How well do first-principles methods describe C10H6O4 (P21/c)?

Volume
- calculated, r2SCAN+rVV10: 9.54 Å³/atom
- measured: 10.03 Å³/atom (120 K, diffraction)